According to r2SCAN, Ga$_{2}$In$_{2}$N$_{3}$Sb (R3m) (8 GPa) has an average volume per atom of 16 Å3/atom.
At the PBEsol level, Cu$_{6}$S$_{2}$Se (I4/mmm) shows an average volume per atom of 14 Å3/atom.
According to LDA, Al$_{2}$CuNi$_{2}$ (P3m1) has an average volume per atom of 13 Å3/atom.
At the HSEsol level, ZnCuPtSr (R3m) (+2.4% strain applied along the [1$\bar{1}$00] axis) shows an average volume per atom of 21 Å3/atom.
At the HSE06 level, ScInAl2N4 (P-4m2) (+1.6% biaxial strain in the (001) plane) shows an average volume per atom of 13 Å3/atom.
At the GFN1-xTB (tight binding) level, ordered In$_{0.5}$Al$_{0.5}$P$_{0.5}$As$_{0.5}$ (R3m) shows an average volume per atom of 24 Å3/atom.
According to HISS, Ru$_{2}$AlTi (C2/m) has an average volume per atom of 14 Å3/atom.
According to vdW-DF3-opt2, RhAs (Pnma) has an average volume per atom of 16 Å3/atom. As measured, it has a volume of 15.09 Å³/atom (diffraction).
According to HSE06, LaZnSi (P-6m2) (+3% biaxial strain in the (0001) plane) has an average volume per atom of 24 Å3/atom.
At the r2SCAN+SOC level, Bi$_{2}$SnZn (I$\bar{4}$2d) (+1.5% strain applied along the [001] axis) shows an average volume per atom of 35 Å3/atom.
According to LDA, MgSiAs2 (Cm) has an average volume per atom of 23 Å3/atom.
According to PET-OMat-S+D3(BJ) (machine-learned potential), ilmenite-type ZnGeO3 (R-3) has an average volume per atom of 10 Å3/atom.
According to r2SCAN, CuRu$_{4}$Nb$_{3}$ (I4/mmm) ((001) biaxial strain, ε = -2.4%) has an average volume per atom of 15 Å3/atom.
According to LDA, CrMnAl (I4mm) has an average volume per atom of 11 Å3/atom.
At the PBEsol level, PtSrAs (P6$_{3}$/mmc) shows an average volume per atom of 23 Å3/atom.
At the r2SCAN+D3(BJ) level, NbZrS2Te2 (Cm) shows an average volume per atom of 25 Å3/atom.